- zinc blende cuprous bromide: PBEsol+D3(BJ) atomic volume 21.0 Å³/atom; vs measured: volume = 23.03 Å³/atom (diffraction)
- orthorhombic GeSi2O6 in C222: PBEsol atomic volume 14.6 Å³/atom
- monoclinic AgAlCl2Br2 in Cm: PBE+D3(BJ) atomic volume 24.6 Å³/atom
- rhombohedral CrTiCN in R3m: PBEsol atomic volume 9.0 Å³/atom
- trigonal Pd7Ge2Si2 in P3m1: PBEsol atomic volume 15.5 Å³/atom
- trigonal Ge5Si7 in P3m1, [1-100] axis strained uniaxially by -2%: Tersoff (force field) atomic volume 20.8 Å³/atom
- HfTaNb2N4 in C2/m, -2% uniaxial strain along [100]: PBE atomic volume 11.0 Å³/atom
- trigonal Ge2SiC in P3m1, under 4 GPa pressure: GFN1-xTB (tight binding) atomic volume 18.0 Å³/atom
- D019 Ti3Ga in P63/mmc: r²SCAN atomic volume 16.2 Å³/atom; vs measured: volume = 16.54 Å³/atom (diffraction)
- cubic Cs2RbInF6 in Fm-3m, [111] axis strained uniaxially by -1.5%: PET-OMat-S (machine-learned potential) atomic volume 22.3 Å³/atom
- rhombohedral Ge3Si in R-3m, under biaxial strain of +1.5% in the (0001) plane: Tersoff (force field) atomic volume 22.5 Å³/atom
- orthorhombic MgZn3S4 in Pmm2, under biaxial strain of +2% in the (001) plane: LDA atomic volume 20.0 Å³/atom
- 4H-Ag in P63/mmc, started as P63/mmc: PET-MAD-S 1.6 (machine-learned potential) atomic volume 17.5 Å³/atom; vs measured: volume = 18.04 Å³/atom (diffraction)
- skippenite (Bi2Se2Te), [11-20] axis strained uniaxially by +1.6%: PBE+D3(BJ) atomic volume 30.0 Å³/atom; vs measured: unstrained Bi2Se2Te (R-3m): volume = 29.43 Å³/atom (diffraction)
- monoclinic Ag5CuSn2 in Pm: r²SCAN atomic volume 18.1 Å³/atom
- rhombohedral MgZn5O6 in R3: SevenNet-l3i5+D3(BJ) (machine-learned potential) atomic volume 12.1 Å³/atom
- rhombohedral MnFe2Al in R-3m, under biaxial strain of -1% in the (11-20) plane: SevenNet-l3i5+D3(BJ) (machine-learned potential) atomic volume 11.0 Å³/atom
- tetragonal MnAgAl2 in P4/mmm: PBE atomic volume 14.8 Å³/atom
- GeSi4 in R3m, +2% uniaxial strain along [0001]: PET-OMAD-S (machine-learned potential) atomic volume 20.7 Å³/atom
- SiSn in Imm2, -1% uniaxial strain along [100]: PET-OMat-S (machine-learned potential) atomic volume 27.7 Å³/atom
- orthorhombic Hf3ZrO8 in Amm2: PET-OMat-S (machine-learned potential) atomic volume 11.3 Å³/atom
- orthorhombic BaAg2SnS4 in I222, under biaxial strain of +1% in the (001) plane: SevenNet-l3i5 (machine-learned potential) atomic volume 26.4 Å³/atom; vs measured: unstrained BaAg2SnS4 (I222): volume = 24.78 Å³/atom (diffraction)
- monoclinic AgIn in C2/m: PBE atomic volume 21.4 Å³/atom
- orthorhombic Mg3Fe9O16 in C222: PBE+U atomic volume 11.2 Å³/atom
- tetragonal Ca2TiNbO6 in P4/mmm: PBE atomic volume 12.4 Å³/atom
- trigonal germania (GeO2) in P3121, under 6 GPa pressure: PET-OMAD-S (machine-learned potential) atomic volume 11.9 Å³/atom; vs measured: GeO2 (P42/mnm) at ambient pressure: volume = 9.21 Å³/atom (diffraction)
- orthorhombic Ta2GaAl in Pmmm, under biaxial strain of -0.75% in the (001) plane: SevenNet-0 (machine-learned potential) (remark: doubtful: it relaxed to a cell whose proportions differ from the given one's by over 8%) atomic volume 16.5 Å³/atom
- rhombohedral BiSbSe3 in R3m: PBEsol+D3 atomic volume 26.8 Å³/atom
- cubic vanadium disulfide (VS2) in Pa-3, under biaxial strain of +2% in the (001) plane: CHGNet 0.3.0 (machine-learned potential) atomic volume 16.5 Å³/atom
- hexagonal BeAl in P-6m2, under 8 GPa pressure: CHGNet 0.3.0 (machine-learned potential) atomic volume 11.7 Å³/atom
- zinc blende SiGe in F-43m: r²SCAN atomic volume 21.3 Å³/atom
- hexagonal hafnium disilicide (HfSi2) in P6/mmm: PBEsol atomic volume 16.0 Å³/atom; vs measured: HfSi2 (Cmcm): volume = 16.23 Å³/atom (diffraction)